DFT results

Formula, Symmetry, Theory, Result, observed
AlCuBr4, I-4, DFT-HSE06, average volume per atom 32.3 Å3/atom, "AlCuBr4 (P-42c): volume = 29.04 Å³/atom (293 K, diffraction)"
ZrAl2BaO6, P-3m1, DFT-PBEsol, ε(0) 20.0, -
Au3Ca2, P-3m1, r2SCAN+SOC, electronic density of states near the Fermi level (within about 0.2 eV) 0.332 states/eV per atom, -
BePb3N2O, P4/mmm, BLYP, electronic density of states near the Fermi level (within about 0.2 eV) 0.279 states/eV per atom, -